DFT results

DFT-PBEsol run on SnGaO3 in P-31m finished: hole effective mass (harmonic mean over directions) = 0.765 mₑ, isotropic shear modulus μ (Hill approximation) = 37.32 GPa, Young's modulus (Voigt–Reuss–Hill average) = 99.66 GPa, elastic modulus C11 = 201.2 GPa, elastic modulus C12 = 80.29 GPa
DFT-PBEsol run on CaH4O2Br2 in C2/m finished: electron band mass = 0.42 mₑ
DFT (LDA) run on AuBaP in I-4m2 finished: ΔEf = -0.9 eV per atom
vdW-DF-cx run on NiV2TiSi2 in R-3m finished: calculated bandgap = 0.0 eV
DFT (r2SCAN) run on PtCs4O4 in C2/m, +3% biaxial (001) strain at constant perpendicular cell length finished: N(E) within ~0.2 eV of EF = 1.321 states/eV per atom, strain energy per atom = 9.494 meV/atom, mean in-plane normal stress in the tension-positive convention = 1.955 GPa
DSH run on C14H8N2Se3 in Pca21, under 4 GPa pressure (remark: doubtful: differences from other cells or methods may come from unequal k-meshes, smearings or other settings) finished: calculated direct band gap = 2.344 eV
DFT (r2SCAN) run on AlZn5Ag4 in P4/mmm (remark: doubtful) finished: N(E) within ~0.2 eV of EF = 0.251 states/eV per atom
hybrid DFT (HSE06) run on CoRh2MgC in P4/mmm finished: calculated bandgap = 0.0 eV
DFT (r2SCAN) run on Pt2PuSi2 in P4/nmm, biaxially strained by +1.5% in the (001) plane (remark: not the ground state) finished: N(E) within ~0.2 eV of EF = 0.666 states/eV per atom, spin polarization ratio near the Fermi energy = 39.63 %, maximum local spin moment = 4.981 Bohr magnetons, strain energy per atom = 4.226 meV/atom, mean in-plane normal stress in the tension-positive convention = 2.676 GPa
DFT (LDA) run on Ni8PdAu3 in P-6m2 finished: N(E) within ~0.4 eV of EF = 1.815 states/eV per atom, spin polarization ratio near the Fermi energy = -45.38 %, maximum local spin moment = 0.600 Bohr magnetons
WC run on RhV in Cmmm, -3% biaxial (001) strain at constant perpendicular cell length finished: calculated bandgap = 0.0 eV
DFT-PBEsol run on BiRb3As6Se12 in P-3 finished: electron band mass = 0.29 mₑ
DFT (LDA) run on C40 NbSi2 in P6422 finished: V/N = 14 Å^3/atom; vs measured: volume 14.60 Å³/atom (diffraction)
DFT-PBEsol run on SnAlRu3Y in P-6m2 (remark: doubtful) finished: N(E) within ~0.2 eV of EF = 1.243 states/eV per atom
r2SCAN+D3(BJ)-ATM run on KNbO3 in Pm-3m, +1% uniaxial strain along [001], other dimensions held finished: strain energy per atom = 1.655 meV/atom, uniaxial tensile stress (negative in compression) = 4.104 GPa
DFT (r2SCAN) run on Lu2Cr2C3 in C2/m, +0.8% biaxial strain in the (100) plane finished: calculated bandgap = 0.0 eV